| Formula | Symmetry | System | Functional | Remark | Result | expt. |
|---|---|---|---|---|---|---|
| Sb2SeTe2 | - | freestanding sheet | DFT-PBEsol | - | lattice constant a 4.148 Å; mean distance to the nearest neighbour 2.930 Å; height between the outermost atoms 7.213 Å | - |
| VMn2Sn | Fm-3m, no. 225 | - | DFT-r2SCAN | doubtful | net magnetic moment 1.2 μB per atom | - |
| PdPtAsI | P3m1, no. 156 | - | SevenNet-0 (machine-learned potential) | without LO-TO splitting | highest zone-center phonon frequency 170 cm⁻¹ | - |
| Nb | - | - | RPBE | - | volume 18 Å³ per atom | volume 18.56 Å³/atom (diffraction) |
| cubic Na3PSe4 | I-43m, no. 217 | - | DFT-PBE | without LO-TO splitting | highest zone-center phonon frequency 394 cm⁻¹ | - |
| Mg2Sb3AsO12 | Cmm2 | - | HSE06@PBE | - | calculated band gap 3.0 eV | - |
| Janus SnSSe | - | +1.6% equibiaxial strain in (0001), other strain components zero | PET-OMat-S+D3(BJ) (machine-learned potential) | - | energy relative to the unstrained cell 5.294 meV/atom; mean in-plane stress, positive in tension 2.110 GPa | - |
| WP2 | C2/m | - | r²SCAN+rVV10 | doubtful: it includes the strain energy of another functional's geometry | formation energy -0.4 eV per atom | - |
| Th2CeO6 | Immm, no. 71 | under uniaxial strain of -0.8% in the [001] direction | DFT-PBEsol | doubtful | mean electron effective mass 8.22 electron masses | - |
| pyrite-type GeO2 | - | - | DFT-PBEsol | - | shear modulus (Hill average) 153.8 GPa; Young's modulus (Hill average) 384.8 GPa; elastic constant C11 458.7 GPa; elastic constant C12 156.7 GPa; elastic constant C44 155.7 GPa | GeO2 (amorphous, glass): Young's modulus 43.3 GPa; GeO2 (rutile structure, P42/mnm): shear modulus 150.8 GPa (298 K, isotropic average) |
| TaNbN2 | Cm, no. 8 | (010) in-plane biaxial strain of -3% | DFT-r2SCAN | - | calculated band gap 0.0 eV | - |
| GaTe | R3m, no. 160 | - | DFT (LDA) | - | volume 29 Å³ per atom | GaTe (C2/m): volume 29.94 Å³/atom (diffraction) |
| Rb2CdF2Cl2 | P4/mmm, no. 123 | - | PET-MAD-S 1.6+D3(BJ) (machine-learned potential) | without LO-TO splitting | highest zone-center phonon frequency 354 cm⁻¹ | - |
| Ga3AlN4 | Pm | -0.75% biaxial strain in the (001) plane | HSE06@PBE | - | calculated band gap 3.8 eV | Al0.25Ga0.75N (alloy, amorphous): optical gap 4.1 eV (film, from transmission cutoff near 300 nm, UV-visible transmission) |
| HfSnSi2O8 | P2, no. 3 | (010) in-plane biaxial strain of -1% | DFT-r2SCAN | - | energy relative to the unstrained cell 2.109 meV/atom; mean in-plane stress, positive in tension -2.794 GPa | - |
| TaVO5 | P2_1/m, no. 11 | - | PET-OMAD-S+D3(BJ) (machine-learned potential) | - | volume 11 Å³ per atom | TaVO5 (Pnma): volume 16.19 Å³/atom (diffraction) |
| CsNaNiF6 | F-43m | - | DFT-HSE06 | - | calculated smallest direct gap 4.255 eV | - |
| In2YAlN4 | Fmm2 | - | DFT-r2SCAN | - | density 5.690 g/cm³; mean distance to the nearest neighbour 2.017 Å | - |
| NbRuCoNi | Pmmm, no. 47 | - | DFT-PBE | - | formation energy -0.2 eV per atom | - |
| TiWO5 | Amm2, no. 38 | - | r²SCAN+rVV10 | - | calculated band gap 0.0 eV | - |
| GaAlP2 | Cm, no. 8 | (001) in-plane biaxial strain of +0.8% | GFN1-xTB (tight binding) | - | energy relative to the unstrained cell 1.041 meV/atom; mean in-plane stress, positive in tension 0.954 GPa | - |
| RuFe3Pb4 | R3, no. 146 | - | PET-OMat-S (machine-learned potential) | doubtful: it relaxed to a cell whose proportions differ from the given one's by over 8% | formation energy 0.6 eV per atom | - |
| Rh2CdGe3 | Fmm2, no. 42 | - | AM05 | - | volume 16 Å³ per atom | - |
| Cu4ScGa3O8 | P-3m1, no. 164 | - | DFT-PBEsol | - | mean electron effective mass 0.50 electron masses | - |
| LiAsSe2 | C2/m, no. 12 | relaxed from C2/m | PET-MAD-S 1.6 (machine-learned potential) | - | volume 22 Å³ per atom | LiAsSe2 (Cc): volume 21.74 Å³/atom (100 K, diffraction) |
| Ga2SeS | - | freestanding sheet, in-plane ε_xx = ε_yy = +4.5% | HSE06@PBE | - | calculated band gap 2.2 eV | - |
| CaZn2PSb | Pmmm, no. 47 | - | DFT-PBEsol | - | lattice constant a 3.767 Å; lattice constant b 5.350 Å; lattice constant c 5.500 Å; density 4.848 g/cm³; mean distance to the nearest neighbour 2.581 Å | - |
| CaMnSb2 | I4/mmm, no. 139 | external pressure of 8 GPa | DFT-r2SCAN | - | volume 23 Å³ per atom | - |
| CdZnSe2 | P3m1, no. 156 | under uniaxial strain of +1.5% in the [0001] direction | DFT-PBEsol | - | calculated band gap 0.6 eV | unstrained CdZnSe2 (alloy, F-43m): band gap 2.1 eV (experimental value quoted from Adachi's 2009 compilation) |
| Ca4GeN4 | P21/c | -3% biaxial strain in the (010) plane | DFT-r2SCAN | - | calculated band gap 1.9 eV | - |
| TaNbSe5 | Cmcm, no. 63 | external pressure of 2 GPa | DFT-r2SCAN | - | density of states within about 0.4 eV of the Fermi level 0.452 states/eV per atom | - |
| NiTa2O6 | P-1, no. 2 | (001) in-plane biaxial strain of -1% | DFT-PBEsol | - | lattice constant a 4.929 Å; lattice constant b 7.308 Å; lattice constant c 9.238 Å; density 7.935 g/cm³; mean distance to the nearest neighbour 1.846 Å; shortest distance from Ta to its first shell of neighbours 1.771 Å | - |